monoclinic Ti₂Sc₂O₇ (C2/m), temperature: 300 / HSE06 / HSE06 BTE lattice thermal conductivity κ_L in the best-conducting direction at 300 K: 8.52 W/(m·K) / mean lattice contribution to the thermal conductivity at 300 K with all elements monoisotopic (Boltzmann equation, HSE06): 7.90 W/(m·K) / four-phonon scattering fraction for heat-carrying phonons at 300 K (BTE, HSE06): 10.8 % / phonon MFP at 50% of cumulative κ_L at 300 K from the HSE06 Boltzmann transport equation: 43.7 nm / phonon thermal conductivity along a at 300 K from the BTE with HSE06 force constants: 8.52 W/(m·K) / lattice thermal conductivity κ_b at 300 K from HSE06 BTE calculations: 7.47 W/(m·K)
monoclinic Be₂MgTe₃ (Cc), temperature: 300 / HSE06 / HSE06 BTE lattice thermal conductivity κ_L in the best-conducting direction at 300 K: 16.72 W/(m·K) / mean lattice contribution to the thermal conductivity at 300 K with all elements monoisotopic (Boltzmann equation, HSE06): 18.70 W/(m·K) / four-phonon scattering fraction for heat-carrying phonons at 300 K (BTE, HSE06): 10.2 % / phonon MFP at 50% of cumulative κ_L at 300 K from the HSE06 Boltzmann transport equation: 133.1 nm / phonon thermal conductivity along a at 300 K from the BTE with HSE06 force constants: 16.72 W/(m·K) / lattice thermal conductivity κ_b at 300 K from HSE06 BTE calculations: 15.44 W/(m·K)
orthorhombic Hg₂MgSe₃ (Imm2) / HSE06 / HSE06 BTE lattice thermal conductivity κ_L in the best-conducting direction at 300 K: 1.58 W/(m·K)
monoclinic Lu₂Na₂B₂TeO₁₀ (P2₁/c) / HSE06 / HSE06 BTE lattice thermal conductivity κ_L in the best-conducting direction at 300 K: 4.21 W/(m·K)
CuPt-ordered AlGaAs₂ / HSE06 / HSE06 BTE lattice thermal conductivity κ_L in the best-conducting direction at 300 K: 46.56 W/(m·K)
hexagonal CdTe, temperature: 300 / HSE06 / HSE06 BTE lattice thermal conductivity κ_L in the best-conducting direction at 300 K: 6.20 W/(m·K) / mean lattice contribution to the thermal conductivity at 300 K with all elements monoisotopic (Boltzmann equation, HSE06): 5.74 W/(m·K) / four-phonon scattering fraction for heat-carrying phonons at 300 K (BTE, HSE06): 26.1 % / phonon MFP at 50% of cumulative κ_L at 300 K from the HSE06 Boltzmann transport equation: 141.4 nm / phonon thermal conductivity along a at 300 K from the BTE with HSE06 force constants: 5.40 W/(m·K) / lattice thermal conductivity κ_b at 300 K from HSE06 BTE calculations: 5.40 W/(m·K); vs experiment: CdTe (F-43m): thermal conductivity = 6.2 W/(m K)
orthorhombic Lu₂SrO₄ (Cmcm), temperature: 300 / HSE06 / HSE06 BTE lattice thermal conductivity κ_L in the best-conducting direction at 300 K: 11.83 W/(m·K) / mean lattice contribution to the thermal conductivity at 300 K with all elements monoisotopic (Boltzmann equation, HSE06): 8.43 W/(m·K) / four-phonon scattering fraction for heat-carrying phonons at 300 K (BTE, HSE06): 7.6 % / phonon MFP at 50% of cumulative κ_L at 300 K from the HSE06 Boltzmann transport equation: 25.6 nm / phonon thermal conductivity along a at 300 K from the BTE with HSE06 force constants: 11.83 W/(m·K) / lattice thermal conductivity κ_b at 300 K from HSE06 BTE calculations: 7.50 W/(m·K)
triclinic Gd₂AsO₅ (P-1), temperature: 300 / HSE06 (remark: without scattering by spins) / HSE06 BTE lattice thermal conductivity κ_L in the best-conducting direction at 300 K: 2.31 W/(m·K) / mean lattice contribution to the thermal conductivity at 300 K with all elements monoisotopic (Boltzmann equation, HSE06): 1.84 W/(m·K) / phonon thermal conductivity along a at 300 K from the BTE with HSE06 force constants: 1.78 W/(m·K) / lattice thermal conductivity κ_b at 300 K from HSE06 BTE calculations: 2.27 W/(m·K) / κ_L along c at 300 K (HSE06, phonon BTE): 1.55 W/(m·K)
monoclinic HfAgRbTe₃ (P2₁/m) / HSE06 / HSE06 BTE lattice thermal conductivity κ_L in the best-conducting direction at 300 K: 1.32 W/(m·K)
cubic perovskite SnBaO₃, temperature: 300 / HSE06 / HSE06 BTE lattice thermal conductivity κ_L in the best-conducting direction at 300 K: 7.95 W/(m·K) / mean lattice contribution to the thermal conductivity at 300 K with all elements monoisotopic (Boltzmann equation, HSE06): 8.03 W/(m·K) / four-phonon scattering fraction for heat-carrying phonons at 300 K (BTE, HSE06): 14.0 % / phonon MFP at 50% of cumulative κ_L at 300 K from the HSE06 Boltzmann transport equation: 12.6 nm / phonon thermal conductivity along a at 300 K from the BTE with HSE06 force constants: 7.95 W/(m·K) / lattice thermal conductivity κ_b at 300 K from HSE06 BTE calculations: 7.95 W/(m·K); vs experiment: thermal conductivity = 9.7 W/(m K) (cubic, ceramic, 298 K, about 95% dense, laser flash)
CaTeO3 (P21), temperature: 300 / HSE06 / HSE06 BTE lattice thermal conductivity κ_L in the best-conducting direction at 300 K: 1.13 W/(m·K) / mean lattice contribution to the thermal conductivity at 300 K with all elements monoisotopic (Boltzmann equation, HSE06): 0.95 W/(m·K) / four-phonon scattering fraction for heat-carrying phonons at 300 K (BTE, HSE06): 14.4 % / phonon MFP at 50% of cumulative κ_L at 300 K from the HSE06 Boltzmann transport equation: 19.6 nm / phonon thermal conductivity along a at 300 K from the BTE with HSE06 force constants: 0.65 W/(m·K) / lattice thermal conductivity κ_b at 300 K from HSE06 BTE calculations: 1.10 W/(m·K)
orthorhombic FeAs₄ (C222₁), temperature: 300 / HSE06 / HSE06 BTE lattice thermal conductivity κ_L in the best-conducting direction at 300 K: 17.05 W/(m·K) / mean lattice contribution to the thermal conductivity at 300 K with all elements monoisotopic (Boltzmann equation, HSE06): 14.79 W/(m·K) / four-phonon scattering fraction for heat-carrying phonons at 300 K (BTE, HSE06): 2.6 % / phonon MFP at 50% of cumulative κ_L at 300 K from the HSE06 Boltzmann transport equation: 79.3 nm / phonon thermal conductivity along a at 300 K from the BTE with HSE06 force constants: 17.05 W/(m·K) / lattice thermal conductivity κ_b at 300 K from HSE06 BTE calculations: 14.07 W/(m·K)
monoclinic VMg₂O₃ (C2/m), temperature: 300 / HSE06 (remark: without scattering by spins) / HSE06 BTE lattice thermal conductivity κ_L in the best-conducting direction at 300 K: 25.58 W/(m·K) / mean lattice contribution to the thermal conductivity at 300 K with all elements monoisotopic (Boltzmann equation, HSE06): 24.32 W/(m·K) / phonon thermal conductivity along a at 300 K from the BTE with HSE06 force constants: 24.99 W/(m·K) / lattice thermal conductivity κ_b at 300 K from HSE06 BTE calculations: 21.04 W/(m·K) / κ_L along c at 300 K (HSE06, phonon BTE): 24.87 W/(m·K)
monoclinic VB₂O₄ (C2/c), temperature: 300 / HSE06 (remark: without scattering by spins) / HSE06 BTE lattice thermal conductivity κ_L in the best-conducting direction at 300 K: 49.50 W/(m·K) / mean lattice contribution to the thermal conductivity at 300 K with all elements monoisotopic (Boltzmann equation, HSE06): 41.15 W/(m·K) / phonon thermal conductivity along a at 300 K from the BTE with HSE06 force constants: 36.48 W/(m·K) / lattice thermal conductivity κ_b at 300 K from HSE06 BTE calculations: 38.38 W/(m·K) / κ_L along c at 300 K (HSE06, phonon BTE): 49.40 W/(m·K)
orthorhombic AlZnON (Pca2₁), temperature: 300 / HSE06 / HSE06 BTE lattice thermal conductivity κ_L in the best-conducting direction at 300 K: 32.36 W/(m·K) / mean lattice contribution to the thermal conductivity at 300 K with all elements monoisotopic (Boltzmann equation, HSE06): 29.82 W/(m·K) / four-phonon scattering fraction for heat-carrying phonons at 300 K (BTE, HSE06): 4.4 % / phonon MFP at 50% of cumulative κ_L at 300 K from the HSE06 Boltzmann transport equation: 312.3 nm / phonon thermal conductivity along a at 300 K from the BTE with HSE06 force constants: 28.92 W/(m·K) / lattice thermal conductivity κ_b at 300 K from HSE06 BTE calculations: 24.72 W/(m·K)
rhombohedral YGd₃O₆ (R-3), temperature: 300 / HSE06 (remark: without scattering by spins) / HSE06 BTE lattice thermal conductivity κ_L in the best-conducting direction at 300 K: 9.86 W/(m·K) / mean lattice contribution to the thermal conductivity at 300 K with all elements monoisotopic (Boltzmann equation, HSE06): 9.63 W/(m·K) / phonon thermal conductivity along a at 300 K from the BTE with HSE06 force constants: 9.86 W/(m·K) / lattice thermal conductivity κ_b at 300 K from HSE06 BTE calculations: 9.86 W/(m·K) / κ_L along c at 300 K (HSE06, phonon BTE): 9.02 W/(m·K)
scheelite-type WBaO₄ (I4₁/a), temperature: 300 / HSE06 / HSE06 BTE lattice thermal conductivity κ_L in the best-conducting direction at 300 K: 2.21 W/(m·K) / mean lattice contribution to the thermal conductivity at 300 K with all elements monoisotopic (Boltzmann equation, HSE06): 2.13 W/(m·K) / four-phonon scattering fraction for heat-carrying phonons at 300 K (BTE, HSE06): 9.7 % / phonon MFP at 50% of cumulative κ_L at 300 K from the HSE06 Boltzmann transport equation: 14.8 nm / phonon thermal conductivity along a at 300 K from the BTE with HSE06 force constants: 2.21 W/(m·K) / lattice thermal conductivity κ_b at 300 K from HSE06 BTE calculations: 2.21 W/(m·K); vs experiment: thermal conductivity = 2.324 W/(m K) (single crystal, in the basal plane, 323.15 K, laser flash diffusivity with measured specific heat and density)
orthorhombic TiNaCsO₃ (Cmcm), temperature: 300 / HSE06 / HSE06 BTE lattice thermal conductivity κ_L in the best-conducting direction at 300 K: 6.42 W/(m·K) / mean lattice contribution to the thermal conductivity at 300 K with all elements monoisotopic (Boltzmann equation, HSE06): 3.68 W/(m·K) / four-phonon scattering fraction for heat-carrying phonons at 300 K (BTE, HSE06): 13.0 % / phonon MFP at 50% of cumulative κ_L at 300 K from the HSE06 Boltzmann transport equation: 7.1 nm / phonon thermal conductivity along a at 300 K from the BTE with HSE06 force constants: 2.94 W/(m·K) / lattice thermal conductivity κ_b at 300 K from HSE06 BTE calculations: 1.64 W/(m·K)
Cu2BeGeS4 (I-4), temperature: 300 / HSE06 / HSE06 BTE lattice thermal conductivity κ_L in the best-conducting direction at 300 K: 7.36 W/(m·K) / mean lattice contribution to the thermal conductivity at 300 K with all elements monoisotopic (Boltzmann equation, HSE06): 7.42 W/(m·K) / four-phonon scattering fraction for heat-carrying phonons at 300 K (BTE, HSE06): 11.1 % / phonon MFP at 50% of cumulative κ_L at 300 K from the HSE06 Boltzmann transport equation: 157.5 nm / phonon thermal conductivity along a at 300 K from the BTE with HSE06 force constants: 7.36 W/(m·K) / lattice thermal conductivity κ_b at 300 K from HSE06 BTE calculations: 7.36 W/(m·K)
rhombohedral ZnLaPO (R-3m) / HSE06 / HSE06 BTE lattice thermal conductivity κ_L in the best-conducting direction at 300 K: 10.00 W/(m·K)
Y4Zr3O12 (P-1) / HSE06 / HSE06 BTE lattice thermal conductivity κ_L in the best-conducting direction at 300 K: 3.52 W/(m·K)
tetragonal AlGaSb₂ (P-4m2) / HSE06 / HSE06 BTE lattice thermal conductivity κ_L in the best-conducting direction at 300 K: 47.09 W/(m·K)
orthorhombic SnGa₄O₇ (Pmn2₁) / HSE06 / HSE06 BTE lattice thermal conductivity κ_L in the best-conducting direction at 300 K: 4.43 W/(m·K)
chalcopyrite MgGeP₂ / HSE06 / HSE06 BTE lattice thermal conductivity κ_L in the best-conducting direction at 300 K: 26.38 W/(m·K)
rhombohedral AlZnAsSe (R3m) / HSE06 / HSE06 BTE lattice thermal conductivity κ_L in the best-conducting direction at 300 K: 18.97 W/(m·K)
fergusonite LaNbO4 (C2/c), temperature: 300 / HSE06 / HSE06 BTE lattice thermal conductivity κ_L in the best-conducting direction at 300 K: 3.45 W/(m·K) / mean lattice contribution to the thermal conductivity at 300 K with all elements monoisotopic (Boltzmann equation, HSE06): 3.31 W/(m·K) / four-phonon scattering fraction for heat-carrying phonons at 300 K (BTE, HSE06): 5.7 % / phonon MFP at 50% of cumulative κ_L at 300 K from the HSE06 Boltzmann transport equation: 9.4 nm / phonon thermal conductivity along a at 300 K from the BTE with HSE06 force constants: 3.45 W/(m·K) / lattice thermal conductivity κ_b at 300 K from HSE06 BTE calculations: 3.45 W/(m·K)
8H-SiC (P6₃mc) / HSE06 / HSE06 BTE lattice thermal conductivity κ_L in the best-conducting direction at 300 K: 432.98 W/(m·K) / relative increase in HSE06 κ_ph at T = 300 K with all elements monoisotopic: 13.9 %
monoclinic MoLuO₄ (C2/c), temperature: 300 / HSE06 (remark: without scattering by spins) / HSE06 BTE lattice thermal conductivity κ_L in the best-conducting direction at 300 K: 6.07 W/(m·K) / mean lattice contribution to the thermal conductivity at 300 K with all elements monoisotopic (Boltzmann equation, HSE06): 5.40 W/(m·K) / phonon thermal conductivity along a at 300 K from the BTE with HSE06 force constants: 6.05 W/(m·K) / lattice thermal conductivity κ_b at 300 K from HSE06 BTE calculations: 4.37 W/(m·K) / κ_L along c at 300 K (HSE06, phonon BTE): 5.94 W/(m·K)
tetragonal ZnMgS₂ (P-4m2) / HSE06 / HSE06 BTE lattice thermal conductivity κ_L in the best-conducting direction at 300 K: 18.72 W/(m·K)
rhombohedral TmKO₂ (R-3m) / HSE06 / HSE06 BTE lattice thermal conductivity κ_L in the best-conducting direction at 300 K: 12.87 W/(m·K)
orthorhombic Sc₂Se₃ (Fddd) / HSE06 / HSE06 BTE lattice thermal conductivity κ_L in the best-conducting direction at 300 K: 4.19 W/(m·K)
Cu2MgSiS4 (I-42m) / HSE06 / HSE06 BTE lattice thermal conductivity κ_L in the best-conducting direction at 300 K: 5.71 W/(m·K)